First-principles data

Crystal  Symmetry  System  Theory  Remark  Volume [Å³/atom]  measured
Ti2InN  P6_3/mmc  -  r²SCAN  -  14  -
HfSnSi2O8  I-4m2  -  MACE-MPA-0 (machine-learned potential)  -  11  -
MoPt2Si3  Pmc21  -  PET-OMAD-S (machine-learned potential)  -  15  volume 14.57 Å³/atom (293 K, diffraction)
cuprostibite (Cu2Sb)  -  -  rVV10  -  17  volume 16.28 Å³/atom (diffraction)
MgZn2O3  Cm  +2.4% uniaxial strain along [100]  PBE  -  12  -
Y3TaO7  C222_1  +2% [010] uniaxial strain  PBEsol  -  13  unstrained Y3TaO7 (C2221): volume 13.17 Å³/atom (diffraction)
epsilon-CoSi  -  -  GFN1-xTB (tight binding)  -  11  -
Ca7La  P-6m2  -2% (0001) biaxial strain  SevenNet-0 (machine-learned potential)  -  41  -
InGa3O6  R32  -  PBEsol  -  11  -
FePt2Mn  Pmmm  -3% uniaxial strain along [010]  PET-OMat-S (machine-learned potential)  -  13  -
Cd4Mn2Se3Te3  Pm  -2.4% biaxial strain in the (001) plane  PBE  -  31  -
PtCu3  Pm-3m  -  PET-OMat-S (machine-learned potential)  -  13  -
CsRbGe2Cl6  Pm  -0.8% [100] uniaxial strain  PBEsol  -  31  -
CoCu2  C2/m  -  PBE  -  12  -
3C-SiC  F-43m  at 5 GPa  Tersoff (force field)  -  10  SiC (F-43m) at ambient pressure: volume 10.35 Å³/atom (diffraction)
CoNi2Cu  R3m  -1.2% [11-20] uniaxial strain  PET-OMat-S (machine-learned potential)  -  11  -
SnGeO4  Pnc2  +3% biaxial strain in the (001) plane  PET-MAD-S 1.6+D3(BJ) (machine-learned potential)  -  11  -
Al2PSb  R3m  at 2 GPa  CHGNet 0.3.0 (machine-learned potential)  -  24  -
InAlSb2  P3m1  -  PBEsol  -  32  -
MnFe2  P-3m1  +1.5% (0001) biaxial strain  MACE-MPA-0 (machine-learned potential)  -  11  -
RuNiCuAl  P4mm  -  RPBE  -  13  -
fresnoite (Ba2TiSi2O8)  -  -1.5% (100) biaxial strain  rigid-ion Morse (force field)  -  14  unstrained Ba2TiSi2O8 (P4bm): volume 14.54 Å³/atom (diffraction)
L12 Pt3Ni  -  -  BLYP  -  15  -
TaNb2W4Al  P4/mmm  -  MACE-MPA-0 (machine-learned potential)  -  17  -
Fe  Fm-3m  -  PBEsol  doubtful  10  volume 11.58 Å³/atom (diffraction)
Zr2S3Se  Cm  -  LDA  -  22  -
Hf5CN4  R-3m  -0.8% (0001) biaxial strain  PET-MAD-S 1.6 (machine-learned potential)  -  12  -
RuCuAl12  Amm2  at 5 GPa  PBE  -  15  -
Ga3As2Sb  P3m1  -  MACE-MPA-0 (machine-learned potential)  -  26  -
Sn2GeSi7  Cm  +1% (010) biaxial strain  GFN1-xTB (tight binding)  -  24  -
C15 CaAl2  Fd-3m  -  PET-OMAD-S (machine-learned potential)  -  21  volume 21.49 Å³/atom (diffraction)
PbMgCdSn2S5  Amm2  -  PET-MAD-S 1.6 (machine-learned potential)  -  23  -